Calculated properties

[PBE+D3(BJ)] monoclinic TaTe₂ in C2/m, biaxial ε_∥ = +1.6%, (001) plane: calculated bandgap energy = 0.0 eV [experiment: unstrained TaTe2 (C2/m): band gap = 0 eV (metallic, no gap)]
[optB86b-vdW] Ge₃Si₇ in Cm: calculated direct gap E_g,dir = 0.900 eV
[GGA-PBE] RuNbO₄ in Cmmm, shear strain of +1.5% between the [100] and [010] directions: density of states within about 0.2 eV of the Fermi energy = 0.568 states/eV per atom, electron spin polarization in an energy window around E_F = -45.45 %, maximum site-projected spin moment = 0.803 μB, E(ε) − E(0) = 0.204 meV per atom, τ_shear = 0.391 GPa
[r²SCAN] rorisite (CaFCl) in P4/nmm: mass density = 3.050 g/cm3, average distance from each atom to its closest neighbor = 2.553 Å, cell parameter a = 3.878 Å, lattice parameter c = 6.846 Å, Ca-site bond length averaged over the 4 nearest neighbours = 2.353 Å [experiment: a = 3.894, c = 6.818 Å (PbFCl type, single crystal, X-ray diffraction)]
[r²SCAN] AlB2N3 in Cmc21, at 4 GPa (remark: doubtful): harmonic average of the effective mass of holes over crystal directions = 1.061 m_e
[r²SCAN] CrFePtNi in Pmm2: longest Fe bond length in the first coordination shell = 2.824 Å
[r²SCAN] PbCdSSe in P3m1: harmonic average of the effective mass of holes over crystal directions = 0.540 m_e
[PET-OMAD-S (machine-learned potential)] W₃Mo₅N₈ in P3̄m1 (remark: without LO-TO splitting): maximum zone-center phonon frequency (no LO-TO splitting) = 650 cm-1
[r2SCAN+rVV10] WPtS₄ in P2/m: mass density = 7.339 g/cm3, average distance from each atom to its closest neighbor = 2.400 Å, cell parameter a = 5.434 Å, b = 3.411 Å, lattice parameter c = 6.194 Å, lattice parameter β (conventional cell) = 91.58 °
[r²SCAN] BaFe₂Ta₂O₉ in I4/mmm: maximum site-projected spin moment = 4.010 μB
[PET-OMAD-S (machine-learned potential)] MnP-type NiGe, biaxial ε_∥ = -0.75%, (001) plane: E(ε) − E(0) = 0.911 meV per atom, half-trace of the in-plane stress tensor (compression negative) = -1.470 GPa
[GFN1-xTB (tight binding)] In₆GaP₇ in R3m: lowest q = 0 optical phonon frequency ν_opt (minus sign if imaginary) = 28.16 cm-1
[GGA-PBE] MgCu2TiO4 in C2/m, +3% biaxial strain in the (100) plane: mean atomic volume = 12 Å^3/atom
[GGA-PBEsol] Hf₂ZrTiO₈ in Pm: mean atomic volume = 11 Å^3/atom
[PBE+U] RbCoS₂O₈ in C2/m: net magnetization = 0.0 μB/atom
[GGA-PBE] Ta₃W₄Ag in Pm, under an applied pressure of 15 GPa: mean atomic volume = 16 Å^3/atom